| crystal | symmetry | system | expt. | theory | remark | result |
|---|---|---|---|---|---|---|
| orthorhombic ZnCu2GeSe2Te2 | Fmm2 | - | - | HISS | doubtful | theoretical lowest direct band-gap energy E_dir 0.702 eV |
| tetragonal CdSiN2 | I-42d | - | - | DD-RSH-CAM | - | theoretical lowest direct band-gap energy E_dir 4.133 eV |
| B4P2AsSb | R3m | at 3 GPa | - | N12-SX | - | theoretical lowest direct band-gap energy E_dir 2.506 eV |
| tetragonal K2NaBr3 | I4/mmm | - | - | HSE06 | - | theoretical lowest direct band-gap energy E_dir 5.369 eV; direction-averaged hole mass m_h (harmonic mean) 1.487 m_0 |
| trigonal AsSeCl | P3m1 | at 3 GPa | - | LDA | - | theoretical lowest direct band-gap energy E_dir 0.801 eV |
| tetragonal Na2KCsTe2 | P4mm | -1.2% biaxial strain in the (110) plane | - | rSCAN | - | theoretical lowest direct band-gap energy E_dir 2.466 eV |
| tetragonal ordered CaS0.5Se0.5 | P4/mmm | +1.5% biaxial strain in the (001) plane | - | r²SCAN | - | theoretical lowest direct band-gap energy E_dir 2.700 eV |
| triclinic NiK4P2S8 | P-1 | - | - | HSE06 | - | theoretical lowest direct band-gap energy E_dir 3.079 eV |
| Mg2HgZn2Se5 | R3m | - | - | LDA | - | theoretical lowest direct band-gap energy E_dir 0.395 eV |
| orthorhombic AlLaSe2 | Pmn2_1 | - | - | HSE06 | - | theoretical lowest direct band-gap energy E_dir 1.966 eV; direction-averaged hole mass m_h (harmonic mean) 0.402 m_0; G_Hill 39.80 GPa; Hill Young's modulus E_H 96.31 GPa; ν (Hill average) 0.210; longitudinal wave speed c_L in a polycrystal 4.419 km/s |
| orthorhombic GaIn5N6 | C222 | - | - | r²SCAN | doubtful: the gap is so narrow that the bands may be crossed or inverted | theoretical lowest direct band-gap energy E_dir 0.107 eV |
| hexagonal gallium(III) nitride | P6_3/mmc | - | GaN (2H, P63mc): band gap = 3.39 eV (300 K) | HSE06 | - | theoretical lowest direct band-gap energy E_dir 3.042 eV |
| rhombohedral Mg4RbSb3 | R-3m | - | - | HSE06 | - | theoretical lowest direct band-gap energy E_dir 1.313 eV |
| orthorhombic titanium diselenide | Pbcn | - | TiSe2 (P-3c1): band gap = 0.11 eV (film, 2 layers, 10 K, ARPES) | rMS-RPBEl | - | theoretical lowest direct band-gap energy E_dir 0.253 eV |
| monoclinic Hg4Be2TeSe5 | Cm | -4.5% biaxial strain in the (001) plane | - | WC | doubtful: the gap is so narrow that the bands may be crossed or inverted | theoretical lowest direct band-gap energy E_dir 0.091 eV |
| Be2Cd2STe3 | Pmm2 | - | - | HSE12s | - | theoretical lowest direct band-gap energy E_dir 1.931 eV |
| rhombohedral AuRb3C4N4 | R3c | - | - | HSE06 | doubtful: the cell isn't fully relaxed | theoretical lowest direct band-gap energy E_dir 5.701 eV; G_Hill 4.59 GPa; Hill Young's modulus E_H 12.39 GPa; c11 18.44 GPa; c12 8.90 GPa; c13 11.82 GPa |
| B1 zinc(II) oxide | - | +5.4% shear strain between [110] and [001] | unstrained ZnO (hexagonal, P63mc): band gap = 3.3 eV | PBEsol | - | theoretical lowest direct band-gap energy E_dir 2.088 eV |
| nitratine (NaNO3) | R-3c | - | - | TASK | - | theoretical lowest direct band-gap energy E_dir 4.509 eV |
| KAgCl2 | R-3m | - | - | PBEsol | - | theoretical lowest direct band-gap energy E_dir 3.946 eV |
| cubic IrZrP | F-43m | - | - | DD-RSH-CAM | - | theoretical lowest direct band-gap energy E_dir 1.358 eV |
| orthorhombic GaInSc2N4 | Cmmm | - | - | HSE06 | - | theoretical lowest direct band-gap energy E_dir 1.700 eV |
| tetragonal magnesium boron nitride | P4/mmm | -1.6% biaxial strain in the (001) plane | - | MN12-SX | - | theoretical lowest direct band-gap energy E_dir 1.726 eV |
| Mg3CdO4 | Pmmm | +1.5% uniaxial strain along [100] | - | DD-RSH-CAM | - | theoretical lowest direct band-gap energy E_dir 5.964 eV |